We ran HISS on CrAl [Fd-3m] (-1.5% biaxial strain in the (110) plane) and found that its calculated band gap is 0.69 eV.
We ran PET-OMat-S (machine-learned potential) on ZrIrAs [P4̄3m] and found that its bulk modulus is 134 GPa.
When Gd2B3C2 [Cmmm] (+0.75% uniaxial strain along [001]) is calculated with HSE06, the net moment is 2.06 μB per atom.
We ran CAM-B3LYP on Ba₂PbS₃ [P3̄m1] (P-3m1 order with 17% unlike pairs) (remark: doubtful: it includes the strain energy of another functional's geometry) and found that its energy relative to the P-3m1 order with 33% unlike pairs is 0.954 meV/atom.
When MoPt₂ [Immm] is calculated with HSE12s, the density of states within about 0.2 eV of the Fermi level is 0.497 states/eV per atom and the mean Fermi velocity is 6.383 10⁵ m/s.
When HgCu5 [Amm2] is calculated with PBEsol+D3(BJ), the calculated band gap is 0.00 eV.
We ran SevenNet-l3i5 (machine-learned potential) on ScCu₇O₁₂ [Im3̄] (+3% biaxial strain in the (110) plane) and found that its energy relative to the unstrained cell is 12.31 meV/atom and its mean in-plane stress, positive in tension is 6.584 GPa.
When Au8Ba2Bi3P [Pm] is calculated with PBEsol, the energy of formation is -0.26 eV per atom.
We ran HSE06 on Rh₄Cu₆NiRu [P1̄] and found that its calculated band gap is 0.00 eV.
We ran HSE06 on Pb₂SnZnTe₄ [Pm] and found that its volume is 38.7 Å³ per atom.
When Hf₆NiPt [Pm3̄] (on the lattice of Nb6NiPt) is calculated with r2SCAN, the mean distance to the nearest neighbour is 2.607 Å and the mean distance from the Hf site to its 14 nearest neighbours is 2.978 Å.
We ran MACE-MPA-0 (machine-learned potential) on YHfIr2 [P4/mmm] and found that its elastic constant C44 is 45.42 GPa, its Poisson's ratio (Hill average) is 0.381, its longitudinal speed of sound in a polycrystal is 3.772 km/s, its transverse speed of sound in a polycrystal is 1.657 km/s and its elastic Debye temperature is 208.6 K.
We ran PBEsol on Rb2UO4 [Cmmm] (remark: doubtful) and found that its mean electron mass is 6.29 electron masses.
When ThCr2Si2-type BaPd₂As₂ is calculated with HSE12s, the density of states within about 0.2 eV of the Fermi level is 0.359 states/eV per atom.
We ran HSE06 on tin [Pm3̄m] and found that its calculated band gap is 0.00 eV. Experimentally, Sn (α, Fd-3m) has a band gap of 0.0 eV (300 K).
We ran RPA@r2SCAN on TiVMo₂N₄ [P3m1] and found that its energy of formation is -0.86 eV per atom.
We ran SevenNet-0 (machine-learned potential) on Mn₁₃Fe₃ [Amm2] and found that its energy of formation is -0.03 eV per atom.
We ran r2SCAN on TiAu₃ [Pm3̄m] and found that its volume is 17.5 Å³ per atom.
We ran HSE06 on V3Co [Pm-3n] (+3% uniaxial strain along [110], other dimensions held) (remark: doubtful: the average over energy may be far from the value at the Fermi level itself, and can even change the other way) and found that its density of states within about 0.2 eV of the Fermi level is 0.349 states/eV per atom.
We ran PET-OMat-S (machine-learned potential) on SrLa3Mg4 [I4/mmm] and found that its energy relative to the P4/mmm order is -3.167 meV/atom.
When ErPSe₄ [I4₁/amd] is calculated with r2SCAN+SOC, the net moment is 0.48 μB per atom.
When Ba₂ScSnO₆ [Fm3̄m] is calculated with PBEsol, the calculated band gap is 0.00 eV.
We ran r2SCAN on La₂CoAg [P2₁/m] and found that its calculated band gap is 0.00 eV.
When MgCd₂S₂Se [I4mm] is calculated with r2SCAN, the energy of formation is -0.97 eV per atom.
When ZrPt7 [Fm-3m] is calculated with PBEsol, the density of states within about 0.2 eV of the Fermi level is 1.012 states/eV per atom.
We ran PBEsol on V₂Ir [I4/mmm] and found that its lowest optical phonon at the zone centre (negative if imaginary) is 184.8 cm⁻¹.
When Co₃Pd₂Fe₃ [P3m1] is calculated with PBEsol, the net moment is 1.66 μB per atom.
We ran LDA on C2H4S2 [Pna21] (at 1.5 GPa) and found that its calculated smallest direct gap is 1.932 eV.
We ran r2SCAN+rVV10 on L10 TiIr and found that its density of states within about 0.2 eV of the Fermi level is 0.874 states/eV per atom and its mean Fermi velocity is 4.494 10⁵ m/s.
We ran HSE06 on La₂CuIrAs₂O₂ [P4̄m2] (-1.5% biaxial strain in the (001) plane) and found that its calculated band gap is 0.00 eV.
We ran PET-OMAD-S (machine-learned potential) on Ga3AlPSb3 [R3m] (-0.5% biaxial strain in the (0001) plane) and found that its volume is 26.3 Å³ per atom.
When monoclinic barium bismuthate [C2/m] (+1.5% uniaxial strain along [001]) is calculated with HSE06, the lattice constant a is 10.63 Å, the lattice constant b is 6.102 Å, the lattice constant c is 6.275 Å, the density is 7.929 g/cm³, the mean distance to the nearest neighbour is 2.251 Å and the shortest distance from O to its first shell of neighbours is 2.107 Å. Experiment gives BaBiO3 (monoclinic distorted perovskite, C2/m) a = 6.182, b = 6.136, c = 8.663 Å (ceramic, 300 K, X-ray powder diffraction, on the paper's own axes). Experiment gives unstrained BaBiO3 (orthorhombic) a density of 7.88 g/cm³.